{"formula": "Ba2BiI", "sg": "R-3m", "case": "Ca substituting for Ba, 1 in 14", "xc": "DFT (r2SCAN)", "unit-cell edge length a [Å]": 5.110, "unit-cell parameter c [Å]": 24.89, "⟨d⟩ from the doped site to its 6 NNs [Å]": 3.595, "per-atom volume change ΔV/V0 [%]": -1.233}
{"formula": "MgRu₂Sn₂", "sg": "P4/mbm", "xc": "DFT (r2SCAN)", "unit-cell edge length a [Å]": 7.452, "unit-cell parameter c [Å]": 3.209}
{"formula": "Zr₃Pt₂PdZn₃", "sg": "P31m", "case": "substitutional Al impurity at the Zn site (AlZn), site fraction 1/9", "xc": "DFT (r2SCAN)", "unit-cell edge length a [Å]": 7.164, "unit-cell parameter c [Å]": 3.514, "⟨d⟩ from the doped site to its 4 NNs [Å]": 2.596, "per-atom volume change ΔV/V0 [%]": 0.215}
{"formula": "In₄P₂AsSb", "sg": "I4̄", "xc": "DFT (r2SCAN)", "unit-cell edge length a [Å]": 6.120, "unit-cell parameter c [Å]": 12.20}
{"formula": "L10 VIr", "sg": "P4/mmm", "case": "Mo substituting for V, 1 in 16", "xc": "DFT (r2SCAN)", "unit-cell edge length a [Å]": 2.739, "unit-cell parameter c [Å]": 3.660, "⟨d⟩ from the doped site to its 12 NNs [Å]": 2.693, "per-atom volume change ΔV/V0 [%]": 0.619}
{"formula": "Tl2PbHfSe4", "sg": "C2/c", "xc": "DFT (r2SCAN)", "unit-cell edge length a [Å]": 16.07, "length of lattice vector b [Å]": 8.551, "unit-cell parameter c [Å]": 7.056, "lab value": "a = 15.948, b = 8.472, c = 6.973 Å (on the paper's own axes)"}
{"formula": "InGa₅P₃As₃", "sg": "P3m1", "xc": "DFT (PBEsol)", "unit-cell edge length a [Å]": 3.956, "unit-cell parameter c [Å]": 19.65}
{"formula": "CaSrCd₂", "sg": "R3m", "xc": "DFT (r2SCAN)", "unit-cell edge length a [Å]": 4.939, "unit-cell parameter c [Å]": 20.34, "crystallographic density Dx [g/cm3]": 4.088, "avg. NN distance rNN [Å]": 3.118, "mean bond length at the Ca site for 7-fold coordination [Å]": 3.352}
{"formula": "Pt2Ag5", "case": "(100) film, about 9 Å thick ({310} on the underlying cubic axes)", "xc": "DFT (PBEsol)", "unit-cell edge length a [Å]": 4.019, "length of lattice vector b [Å]": 6.247, "avg. NN distance rNN [Å]": 2.725, "height difference Δz between the highest and lowest atoms [Å]": 7.852}
{"formula": "γ-CuMoO4", "sg": "P-1", "xc": "DFT (r2SCAN)", "unit-cell edge length a [Å]": 6.286, "length of lattice vector b [Å]": 8.006, "unit-cell parameter c [Å]": 9.720}
{"formula": "FeB-type hafnium monosilicide", "xc": "DFT (r2SCAN)", "unit-cell edge length a [Å]": 6.858, "length of lattice vector b [Å]": 3.772, "unit-cell parameter c [Å]": 5.221, "crystallographic density Dx [g/cm3]": 10.16, "avg. NN distance rNN [Å]": 2.576, "mean bond length at the Hf site for 7-fold coordination [Å]": 2.744, "lab value": "a = 6.889, b = 3.772, c = 5.223 Å (diffraction, on the paper's own axes), density = 10.27 g/cm³ (FeB type)"}
{"formula": "Fe₁₃Si₃", "sg": "Pm3̄m", "case": "substitutional Cr impurity at the Fe site (CrFe) (site 3 of 4), site fraction 1/26", "xc": "DFT (PBEsol)", "remark": "doubtful", "unit-cell edge length a [Å]": 5.535, "⟨d⟩ from the doped site to its 8 NNs [Å]": 2.379, "per-atom volume change ΔV/V0 [%]": -0.312}
{"formula": "Fe₉CoPt₂", "sg": "P4/mmm", "xc": "DFT (PBEsol)", "unit-cell edge length a [Å]": 4.019, "unit-cell parameter c [Å]": 8.944}
{"formula": "YPt₂Cu", "sg": "I4/mmm", "case": "substitutional Ta impurity at the Y site (TaY), site fraction 1/8", "xc": "DFT (r2SCAN)", "unit-cell edge length a [Å]": 4.116, "unit-cell parameter c [Å]": 7.868, "⟨d⟩ from the doped site to its 12 NNs [Å]": 2.773, "per-atom volume change ΔV/V0 [%]": -1.566}
{"formula": "Ti3MoSi4", "sg": "Pmmm", "case": "W substituting for Mo, 1 in 4", "xc": "DFT (r2SCAN)", "unit-cell edge length a [Å]": 3.503, "length of lattice vector b [Å]": 4.379, "unit-cell parameter c [Å]": 7.513, "⟨d⟩ from the doped site to its 12 NNs [Å]": 2.753, "per-atom volume change ΔV/V0 [%]": 0.068}
{"formula": "HoBi₂O₄Cl", "sg": "P4/mmm", "case": "substitutional Hf impurity at the Ho site (HfHo), site fraction 1/4", "xc": "DFT (PBEsol)", "unit-cell edge length a [Å]": 3.840, "unit-cell parameter c [Å]": 8.741, "⟨d⟩ from the doped site to its 8 NNs [Å]": 2.236, "per-atom volume change ΔV/V0 [%]": -1.122}
{"formula": "La₄SbN₂", "sg": "Cmcm", "xc": "DFT (PBEsol)", "unit-cell edge length a [Å]": 4.000, "length of lattice vector b [Å]": 12.63, "unit-cell parameter c [Å]": 12.96}
{"formula": "ZnSi₃O₇", "sg": "Cc", "xc": "DFT (r2SCAN)", "unit-cell edge length a [Å]": 6.944, "length of lattice vector b [Å]": 7.867, "unit-cell parameter c [Å]": 9.155}
{"formula": "In₃AlN₄", "sg": "P3m1", "xc": "DFT (r2SCAN)", "unit-cell edge length a [Å]": 3.435, "unit-cell parameter c [Å]": 22.34}
{"formula": "PdAl", "sg": "P2₁3", "case": "substitutional Mg impurity at the Pd site (MgPd), x_Mg = 12.5%", "xc": "DFT (r2SCAN)", "unit-cell edge length a [Å]": 4.912, "⟨d⟩ from the doped site to its 13 NNs [Å]": 2.834, "per-atom volume change ΔV/V0 [%]": 2.956}
{"formula": "Ca2PtGe2", "sg": "C2/m", "xc": "DFT (r2SCAN)", "unit-cell edge length a [Å]": 10.68, "length of lattice vector b [Å]": 4.377, "unit-cell parameter c [Å]": 10.52}
{"formula": "SrPt₂SnAs", "sg": "P2₁/m", "xc": "DFT (r2SCAN)", "unit-cell edge length a [Å]": 4.565, "length of lattice vector b [Å]": 4.490, "unit-cell parameter c [Å]": 10.44, "crystallographic density Dx [g/cm3]": 10.42, "avg. NN distance rNN [Å]": 2.679, "lattice parameter β (conventional cell) [deg]": 90.48}
{"formula": "InSn₃", "sg": "I4/mmm", "xc": "DFT (r2SCAN)", "unit-cell edge length a [Å]": 4.981, "unit-cell parameter c [Å]": 8.709}
{"formula": "Sc₆PtBi₂", "sg": "P31m", "xc": "DFT (r2SCAN)", "unit-cell edge length a [Å]": 7.841, "unit-cell parameter c [Å]": 3.949}